We ran r²SCAN on K2BaBi3MnFe5O15 (space group P-1, no. 2) and found that its average volume per atom is 15 Å^3/atom.
When Y2Cr2S5 (space group P21/c) is calculated with r2SCAN+rVV10, the average volume per atom is 20 Å^3/atom.
We ran r2SCAN+rVV10 on Mo5NiP2 (space group I4/mcm) and found that its average volume per atom is 14 Å^3/atom.
When Zn2AuSbO6 (space group P-1) is calculated with r2SCAN+rVV10, the average volume per atom is 12 Å^3/atom.
When Fe2VO5 (space group C2/c) is calculated with r2SCAN+U, the average volume per atom is 12 Å^3/atom.
We ran r2SCAN+U on Li2CuFeRh4O9 (space group Cm, no. 8) and found that its average volume per atom is 11 Å^3/atom.
When Rb5Li5CdMn4Se10 (space group Cm, no. 8) is calculated with r2SCAN+rVV10, the average volume per atom is 25 Å^3/atom.
When BiSc2Se5 (space group C2/m, no. 12) is calculated with r2SCAN+rVV10, the average volume per atom is 26 Å^3/atom.
We ran r2SCAN+U+rVV10 on Y2MgSnO6 (space group P21/c, no. 14) (ISPIN = 1) and found that its average volume per atom is 12 Å^3/atom.
We ran r2SCAN+U on Ni3SiO5 (space group R-3m, no. 166) and found that its average volume per atom is 9 Å^3/atom.
When LaBiPdS5 (space group P21) is calculated with r2SCAN+rVV10, the average volume per atom is 22 Å^3/atom.
When InWO (space group P-3) is calculated with r²SCAN, the average volume per atom is 17 Å^3/atom.
We ran r2SCAN+rVV10 on PtSc2S4 (space group P-1, no. 2) and found that its average volume per atom is 20 Å^3/atom.
We ran r²SCAN on Zn3GeO5 (space group P21, no. 4) (ISPIN = 1) and found that its average volume per atom is 13 Å^3/atom.
We ran r²SCAN on Al2O3 (space group Cc, no. 9) and found that its average volume per atom is 13 Å^3/atom. As measured, Al2O3 (R-3c) has a volume of 8.53 Å³/atom (diffraction).
When MgZn2Se3 (space group Imm2, no. 44) is calculated with r²SCAN, the average volume per atom is 24 Å^3/atom.
When Ag4TeO5 (space group I4/m) is calculated with r2SCANh, the average volume per atom is 14 Å^3/atom.
We ran r2SCAN+U on AuV3O6 (space group Cmc21) and found that its average volume per atom is 11 Å^3/atom.
When ZnTa2N4 (space group Pmn21, no. 31) is calculated with r²SCAN, the average volume per atom is 12 Å^3/atom.
When MoTe (space group P63/m, no. 176) (ISPIN = 1) is calculated with r2SCAN+rVV10, the average volume per atom is 27 Å^3/atom.
We ran r²SCAN on WFeB (space group Pnma, no. 62) and found that its average volume per atom is 10 Å^3/atom.
When SrMnGe (space group P4/mmm, no. 123) is calculated with r²SCAN, the average volume per atom is 25 Å^3/atom. As measured, SrMnGe (P4/nmm) has a volume of 24.26 Å³/atom (diffraction).
When Hf2Mo3O10 (space group P21/c, no. 14) (ISPIN = 1) is calculated with r²SCAN, the average volume per atom is 11 Å^3/atom.
We ran r2SCANh on NaGaH4 (space group I41/amd, no. 141) and found that its average volume per atom is 13 Å^3/atom. Measurements on NaGaH4 (Cmcm) find a volume of 13.32 Å³/atom (diffraction).